Simulation summary

MgTaNb in Cmme | DFT (r2SCAN) | formation energy per atom 0.1 eV per atom
monoclinic yttrium nickelate perovskite | r2SCAN+U | ρ 6.13 g/cm^3 | formation energy with respect to competing phases -20 meV atom⁻¹
Cs2LiVO4 in F-43m | hybrid DFT (HSE06) | calculated minimum direct energy gap 5.45 eV
NaGa2H7 in R-3 | DFT (r2SCAN) | average volume per atom 16 Å^3/atom
Ba3Cd2Sb2Te2 in R-3m | r2SCAN+rVV10 | average volume per atom 37 Å^3/atom
CsBaNiO3 in P21/m | r2SCAN+U | maximum local moment m_max 1.79 Bohr magnetons | magnetization 0.00 T | energy of the lowest non-ferromagnetic order relative to the ferromagnetic state -216 meV per magnetic atom
hexagonal trirubidium antimonide in P63/mmc | HSEsol | average volume per atom 47 Å^3/atom
RbHgF4 in I41/amd | DFT (r2SCAN) | maximum local moment m_max 0.30 Bohr magnetons | magnetization 0.00 T | energy of the lowest non-ferromagnetic order relative to the ferromagnetic state -38 meV per magnetic atom
Ti2Ga3 in P4/m | DFT (PBE) | bulk modulus B 108 GPa
hexagonal chromium disilicide | DFT (r2SCAN) | G 176 GPa | elastic modulus 416 GPa [observed: shear modulus 147 GPa, Young's modulus 354.6 GPa (single crystal)]
La2Lu2IrAu3 in Pmm2, NM calculation | DFT (r2SCAN) | formation energy per atom -0.9 eV per atom
aluminium metaborate in C2/c | r2SCAN+rVV10 | G 55 GPa | elastic modulus 134 GPa
Mn2CrO6 in P42/mnm | DFT (PBE) | bulk modulus B 227 GPa
sulfur(IV) chloride in P21/m | r2SCAN+D4 | formation energy per atom -0.3 eV per atom
Na2Nb3B10 in R-3m | DFT (PBE) | net magnetization 0.0 μB/atom
MgAgAs-type ScAuSn | DFT (r2SCAN) | net Bader charge of gold -1.66 e